{"formula": "tetragonal Ag1 Li1 O4 W1", "sg": "I-4, #82", "xc": "GGA-PBEsol", "Hill-averaged shear modulus G_H [GPa]": 9.82, "polycrystalline Young's modulus (Hill) [GPa]": 27.17, "C11 [GPa]": 45.72, "C12 [GPa]": 28.47, "C13 [GPa]": 40.35}
{"formula": "MgZn5S4Se2", "sg": "P3m1", "xc": "PET-OMat-S (machine-learned potential)", "volume per atom [Å3/atom]": 21.8}
{"formula": "hexagonal As1 Ba2 Bi1 Li2", "sg": "P-6m2, #187", "xc": "DD-r²SCANH", "theoretical electronic band gap [eV]": 1.39}
{"formula": "delta′-Ti2N", "sg": "I41/amd", "xc": "MS-PBEl", "formation energy per atom [eV per atom]": -1.27, "experiment": "Ti2N (P42/mnm): formation enthalpy = -397.4 kJ/mol (handbook value quoted as experimental)"}
{"formula": "double perovskite Ba2YSbO6", "xc": "GGA-PBEsol", "volume per atom [Å3/atom]": 14.8}
{"formula": "trigonal Lu1 Sc1 Se2", "sg": "P-3m1, #164", "xc": "HSE", "theoretical electronic band gap [eV]": 0.00}
{"formula": "orthorhombic Au1 Ni2 Sn1", "sg": "Ama2, #40", "case": "pressure: 4 GPa", "xc": "GGA-PBEsol", "volume per atom [Å3/atom]": 14.1}
{"formula": "Sr2CdSeO6", "sg": "Fm-3m", "xc": "SevenNet-0 (machine-learned potential)", "lowest Γ-point phonon frequency excluding acoustic modes (imaginary reported as negative) [cm^-1]": -153.0}